DFT results

Calculations on CuRb₂Se₄Ta [P-1] with N12 yield a calculated widest band gap in the vicinity of the Fermi level of 2.004 eV and a calculated gap between the highest occupied and lowest unoccupied levels of 2.004 eV.
Calculations on a zirconium substitutional on lanthanum in double perovskite GeLa₂MgO₆ (1 in 6) with HSE06 yield a ΔE_sub of 3.40 eV.
Calculations on a phosphorus substitutional on sulfur (site 2 of 3) in LaS₂ (lanthanum disulfide) [Pnma] (1 in 32) with GAM (remark: doubtful: it includes the strain energy of another functional's geometry) yield a ΔE_sub of 1.18 eV.
Calculations on GeSc₅Te₅(100) [C2/m] (18.1 Å film) with r²SCAN+SOC yield an electron work function of 3.96 eV.
Calculations on an erbium substitutional on lead in scrutinyite (lead dioxide) (1 in 16) with PBEsol yield a M_tot per cell of 4.074 μ_B and a maximum local spin moment of 3.067 μ_B.
With MVS, we obtain for MgZr4InC2 [P-6m2] a density of states within about 0.4 eV of the Fermi energy of 0.473 states/eV per atom.
Calculations on Mg₂Pb₂S₅Sn [R-3m] with PBEsol yield a Voigt–Reuss–Hill shear modulus of 34.18 GPa, a VRH Young's modulus of 87.32 GPa, an elastic modulus C11 of 99.73 GPa, an elastic modulus C12 of 40.46 GPa, an elastic modulus C13 of 50.09 GPa and an elastic modulus C33 of 110.6 GPa.
With r²SCAN, we obtain for Rh₄Sr₃Zn₂(001) [C2/m] (8.3 Å film) an electron work function of 2.84 eV.
With r²SCAN, we obtain for a neutral tungsten-on-tantalum antisite defect (site 3 of 3) in Ta₅Ti₅W₂ [C2/m] (36-atom cell) a density of states within about 0.4 eV of the Fermi energy of 1.245 states/eV per atom.
Calculations on an atomically thin sheet of Se₄SnZr with PBEsol yield a conduction band minimum below the vacuum level of 5.46 eV.
Measurements on undoped Lu2Si2O7 (C2/m) find an optical gap of 7.15 eV (10 K, exciton peak in synchrotron VUV luminescence excitation). With HSE06, we obtain for a bismuth substitutional on silicon in Lu₂Si₂O₇ (lutetium pyrosilicate) [C2/m] (1 in 8) a calculated widest band gap in the vicinity of the Fermi level of 2.979 eV, a calculated gap between the highest occupied and lowest unoccupied levels of 1.901 eV, a M_tot per cell of 1 μ_B and a maximum local spin moment of 0.366 μ_B.
Calculations on Cr₃Nb₂Ta₂ [P3m1] with MS-B86bl yield a calculated VBM–CBM gap of 0.00 eV.
Calculations on GaNi₂Ti [P4/mmm] with r²SCAN+rVV10 yield a density of states within about 0.4 eV of the Fermi energy of 0.717 states/eV per atom.
With PBEsol, we obtain for a neutral Ir vacancy (8-fold site) in RuIr2NiAl4 [P4mm] (32-atom cell) a density of states within about 0.4 eV of the Fermi energy of 0.318 states/eV per atom.
Calculations on AuCaIn(100) [Pnma] (14.6 Å film) with PBEsol yield an electron work function of 2.84 eV.
Calculations on CoHfSi(010) [Pnma] (7.6 Å film) with r²SCAN+rVV10 yield a density of states within about 0.2 eV of the Fermi energy of 0.656 states/eV per atom.
With PBEsol, we obtain for NiP₃W₂ [C2/m] a mean atomic volume of 13.7 Å^3/atom.
With LDA, we obtain for a phosphorus substitutional on selenium (next to 2 Ta and 1 W) in S₃SeTaW [P1] (1 in 4) a density of states within about 0.4 eV of the Fermi energy of 0.496 states/eV per atom.
With r²SCAN+rVV10, we obtain for a neutral vacant selenium site in MoSeTe₃Ti [P-1] (24-atom cell) (remark: doubtful: the average over energy may be far from the value at the Fermi level itself, and can even change the other way) a density of states within about 0.4 eV of the Fermi energy of 0.478 states/eV per atom.
With SCAN, we obtain for Ag₂HfS₈Sc₂Zr [C2/m] (remark: doubtful: it includes the strain energy of another functional's geometry) a mixing enthalpy with respect to Imma ScAgZrS₄ and Imma ScAgHfS₄ of 0.009 meV atom⁻¹.
Calculations on CoNiAuAgSn4 [Cm] with HSE06 yield a formation energy per atom of -0.03 eV atom⁻¹.
With r²SCAN, we obtain for a platinum substitutional on nickel (site 3 of 5) in Fe₃Mn₂Ni₇ [F222] (7.14% Pt) an a-axis lattice constant of 5.022 angstrom, a lattice parameter b of 7.399 angstrom, a lattice constant c of 15.10 angstrom, a ⟨d⟩ from the doped site to its 12 NNs of 2.582 angstrom and a per-atom volume change ΔV/V_0 of 2.243 %.
With r²SCAN, we obtain for a neutral vacant germanium site (site 1 of 4) in Cu₂GeTe₃ (copper germanium telluride) [P1] (24-atom cell, from the pure elements) an E_form of 0.75 eV.
With HISS, we obtain for a tellurium substitutional on phosphorus in AsIn₄N₂P [P3m1] (1 in 4) a density of states within about 0.4 eV of the Fermi energy of 0.051 states/eV per atom.
With HSE06, we obtain for a silicon substitutional on aluminum (next to 1 As, 1 Ga and 2 P) in Al₃As₃Ga₅P₅ [P1] (1 in 6) (remark: doubtful: it includes the strain energy of another functional's geometry) a ΔE_sub of 1.50 eV.
Calculations on IrRuScZr(110) [F-43m] (4.5 Å film) with HSE06 yield a calculated VBM–CBM gap of 0.00 eV.
With PET-OMat-S (machine-learned potential), we obtain for Ru₇Ta₄Ti [P3m1] a Voigt–Reuss–Hill shear modulus of 50.12 GPa, a VRH Young's modulus of 140.5 GPa, a highest Gamma-point phonon wavenumber of the calculated cell of 314.4 cm⁻¹, a polycrystalline Poisson's ratio ν (Hill average) of 0.402, a longitudinal wave speed c_L in a polycrystal of 4.867 km s⁻¹ and a S-wave velocity of the polycrystalline material of 1.974 km s⁻¹.
Calculations on AgCsKSb(110) [Ama2] (7.7 Å film) with r²SCAN yield a γ_surf of 0.42 J m⁻².
Calculations on a gallium substitutional on arsenic (site 2 of 2) in As₃Sc₈Se₄ [C2/m] (1 in 6) with r²SCAN yield a ΔE_sub of 2.14 eV.
Calculations on a neutral vacant hafnium site (next to 3 Se and 3 Te) in Hf₄Se₅Te₃ [Pm] (24-atom cell) with r²SCAN+D3(BJ) yield an average nearest-neighbor outward relaxation at the defect site of -0.085 angstrom and a maximum host-atom displacement of 0.442 angstrom.
With PBEsol, we obtain for MnSbTi(11-20) [P6₃/mmc] (6.7 Å film) (remark: doubtful) an electron work function of 4.20 eV.
In experiments on CdSnO3 (R-3), the band gap is 3.07 eV (ilmenite). With DSH, we obtain for ilmenite cadmium metastannate a calculated widest band gap in the vicinity of the Fermi level of 3.504 eV and a calculated gap between the highest occupied and lowest unoccupied levels of 3.504 eV.